DFT results

* LiPd (P-6m2, no. 187): PET-OMAD-S (machine-learned potential) (remark: without LO-TO splitting) highest Γ-point phonon frequency 410 cm-1
* Ga3AlP4 (I-42m): DFT (PBEsol) (remark: without LO-TO splitting) highest Γ-point phonon frequency 438 cm-1
* HfAu2In (Fm-3m): DFT (PBEsol) (remark: without LO-TO splitting) highest Γ-point phonon frequency 129 cm-1
* galena (PbS) (Fm-3m, no. 225), at 2 GPa: DFT-LDA (remark: without LO-TO splitting) highest Γ-point phonon frequency 99 cm-1; vs lab value: PbS (Fm-3m) at ambient pressure: highest zone-centre phonon = 65.04 cm⁻¹ (300 K, zone-centre TO phonon)
* L12 YPt$_{3}$, +1% biaxial strain in the (001) plane: PET-OMAD-S (machine-learned potential) (remark: without LO-TO splitting) highest Γ-point phonon frequency 198 cm-1
* GaAl$_{2}$PSb$_{2}$ (Cm, no. 8): PET-MAD-S 1.6 (machine-learned potential) (remark: without LO-TO splitting) highest Γ-point phonon frequency 400 cm-1
* BeZnS$_{2}$ (P-4m2, no. 115): DFT (PBEsol) (remark: without LO-TO splitting) highest Γ-point phonon frequency 567 cm-1
* vacancy-ordered double perovskite Cs$_{2}$SnCl$_{6}$ (Fm-3m, no. 225), at 6 GPa: DFT (PBEsol) (remark: without LO-TO splitting) highest Γ-point phonon frequency 327 cm-1; vs lab value: Cs2SnCl6 (vacancy-ordered double perovskite, Fm-3m) at ambient pressure: highest zone-centre phonon = 308 cm⁻¹ (powder, Raman spectroscopy)
* L10 AuCu: PET-OMAD-S (machine-learned potential) (remark: without LO-TO splitting) highest Γ-point phonon frequency 198 cm-1
* CsCl-type RuAl: DFT (PBE) (remark: without LO-TO splitting) highest Γ-point phonon frequency 309 cm-1
* calcite-type AlBO3 (R-3c): DFT (PBEsol) (remark: without LO-TO splitting) highest Γ-point phonon frequency 1246 cm-1
* Ca$_{2}$ZnN$_{2}$ (I4/mmm, no. 139), +0.8% biaxial strain in the (001) plane: DFT (PBEsol) (remark: without LO-TO splitting) highest Γ-point phonon frequency 683 cm-1
* fluorite-type PtGa$_{2}$ (Fm-3m, no. 225), +2.25% shear strain between [110] and [001]: DFT (PBE) (remark: without LO-TO splitting) highest Γ-point phonon frequency 166 cm-1
* B1 CsF, at 3 GPa: DFT (PBE) (remark: without LO-TO splitting) highest Γ-point phonon frequency 138 cm-1; vs lab value: CsF (Fm-3m): highest zone-centre phonon = 127 cm⁻¹ (film, far-infrared transmission)
* BaHg (Pm-3m, no. 221): DFT (PBEsol) (remark: without LO-TO splitting) highest Γ-point phonon frequency 75 cm-1
* α-Ti (P6$_{3}$/mmc, no. 194): GFN1-xTB (tight binding) (remark: without LO-TO splitting) highest Γ-point phonon frequency 307 cm-1
* ordered Ge$_{0.125}$Si$_{0.875}$ (P-4m2, no. 115): PET-OMAD-S (machine-learned potential) (remark: without LO-TO splitting) highest Γ-point phonon frequency 496 cm-1
* O3-NaCoO$_{2}$ (R-3m, no. 166), at 2.5 GPa: DFT (PBEsol) (remark: without LO-TO splitting) highest Γ-point phonon frequency 586 cm-1; vs lab value: NaCoO2 (R-3m) at ambient pressure: highest zone-centre phonon = 586 cm⁻¹ (powder, Raman scattering)
* Ru2RhAg (P3m1): DFT (r2SCAN) (remark: without LO-TO splitting) highest Γ-point phonon frequency 260 cm-1
* L1₁-ordered PtCu, +2% biaxial strain in the (0001) plane: MEAM (force field) (remark: without LO-TO splitting) highest Γ-point phonon frequency 177 cm-1
* La$_{2}$O$_{2}$Te (I4/mmm, no. 139): DFT (PBEsol) (remark: without LO-TO splitting) highest Γ-point phonon frequency 420 cm-1
* Ni$_{2}$AgSn (Fm-3m, no. 225): DFT (PBEsol) (remark: without LO-TO splitting) highest Γ-point phonon frequency 209 cm-1
* beta-cristobalite SiO2 (I-42d), +1% uniaxial strain along [001]: DFT (PBEsol) (remark: without LO-TO splitting) highest Γ-point phonon frequency 1110 cm-1; vs lab value: unstrained SiO2 (P42/mnm): highest zone-centre phonon = 966.2 cm⁻¹ (Raman)
* TiWMoNi (F-43m, no. 216): DFT (PBEsol) (remark: without LO-TO splitting) highest Γ-point phonon frequency 255 cm-1
* TiAl$_{3}$ (Cmmm, no. 65): DFT (PBEsol) (remark: without LO-TO splitting) highest Γ-point phonon frequency 364 cm-1
* α-Ta$_{2}$C: DFT (PBEsol) (remark: without LO-TO splitting) highest Γ-point phonon frequency 669 cm-1
* zinc-blende InSb (F-43m, no. 216), at 2 GPa: PET-OMAD-S (machine-learned potential) (remark: without LO-TO splitting) highest Γ-point phonon frequency 186 cm-1; vs lab value: InSb (zinc blende, F-43m) at ambient pressure: highest zone-centre phonon = 180 cm⁻¹ (Raman spectroscopy)
* ordered CuIn$_{0.5}$Ga$_{0.5}$O$_{2}$ (R-3m, no. 166): PET-OMat-S+D3(BJ) (machine-learned potential) (remark: without LO-TO splitting) highest Γ-point phonon frequency 711 cm-1
* TiMo$_{2}$ (I4/mmm, no. 139): PET-OMat-S (machine-learned potential) (remark: without LO-TO splitting) highest Γ-point phonon frequency 252 cm-1
* α-CsCl (Pm-3m): DFT (PBEsol) (remark: without LO-TO splitting) highest Γ-point phonon frequency 94 cm-1; vs lab value: CsCl (Pm-3m): highest zone-centre phonon = 101 cm⁻¹ (film, far-infrared transmission)
* MgCNi$_{3}$ (Pm-3m, no. 221), +1% biaxial strain in the (001) plane: PET-MAD-S 1.6 (machine-learned potential) (remark: without LO-TO splitting) highest Γ-point phonon frequency 624 cm-1
* RePt (Pmma): DFT (PBEsol) (remark: without LO-TO splitting) highest Γ-point phonon frequency 185 cm-1